Calculated properties

boron nitride (space group P6_3/mmc) was studied in GFN1-xTB (tight binding), where its cell volume per atom equals 5.6 Å3/atom. Experimentally, BN (F-43m) has a volume of 5.91 Å³/atom (diffraction).

shandite-type Ni3Sn2S2 (space group R-3m) (at 5 GPa) was studied in PBEsol, where its cell volume per atom equals 15.0 Å3/atom. In experiments on Ni3Sn2S2 (R-3m) at ambient pressure, the volume is 16.25 Å³/atom (diffraction).

Ba2Cl3F (space group Pn-3m) was studied in LDA, where its cell volume per atom equals 28.0 Å3/atom.

NaTaN2 (space group R-3m) was studied in r²SCAN, where its cell volume per atom equals 11.9 Å3/atom.

Within PET-OMat-S (machine-learned potential), CsCl-type MgLa is found to have a cell volume per atom of 31.3 Å3/atom. As measured, it has a volume of 31.05 Å³/atom (diffraction).

Within PET-OMAD-S (machine-learned potential), NiRuAl2 (space group Fm-3m) is found to have a cell volume per atom of 12.4 Å3/atom.

cubic distrontium silicide was studied in PET-MAD-S 1.6 (machine-learned potential), where its cell volume per atom equals 36.6 Å3/atom. When Sr2Si (Pnma) is measured, the volume is 33.35 Å³/atom (diffraction).

Within PBE, 9R lithium is found to have a cell volume per atom of 20.2 Å3/atom. As measured, it has a volume of 21.06 Å³/atom (20 K, diffraction).